Computed values

In experiments on KPb2Cl5 (P21/c), the shear modulus is 14.3 GPa (monoclinic, G66 component) and the Young's modulus is 29.9 GPa (E1, approximate). KPb2Cl5 in P2_1/c was studied in revPBE, where its isotropic modulus of rigidity equals 4.21 GPa, its E_iso equals 10.6 GPa, its polycrystalline Poisson's ratio ν equals 0.261, its elastic stiffness c11 equals 6.1 GPa, its elastic stiffness c12 equals 3.8 GPa and its elastic stiffness c13 equals 6.4 GPa.
In the lab, IrAl (Pm-3m) shows a = 2.987 Å (B2, Ir-rich, nominal 49 at.% Al, powder metallurgy alloy, XRD). Within DFT-r2SCAN, CsCl-type IrAl is found to have an a-axis length of 2.993 Å.
lithiophilite (LiMnPO4) was studied in r2SCAN+D4, where its calculated minimum direct band gap equals 3.70 eV.
In the lab, HoRh (Pm-3m) shows a volume of 19.44 Å³/atom (diffraction). HoRh in Pm-3m was studied in vdW-DF3-opt2, where its cell volume per atom equals 19 Å³ per atom.
Pb2V2O5(SeO3)2 in P-1 was studied in PBE+U, where its E_f equals -1.8 eV atom⁻¹.
Within vdW-DF-cx, barite (BaSO4) is found to have a calculated band gap E_g of 6.3 eV.
Within r2SCAN+rVV10, B2 LuPd is found to have an E_f of -0.9 eV atom⁻¹.
marcasite-type FeSe2 was studied in PBE+D3, where its elastic stiffness c33 equals 252 GPa, its elastic stiffness c44 equals 74.6 GPa and its elastic stiffness c66 equals 125 GPa.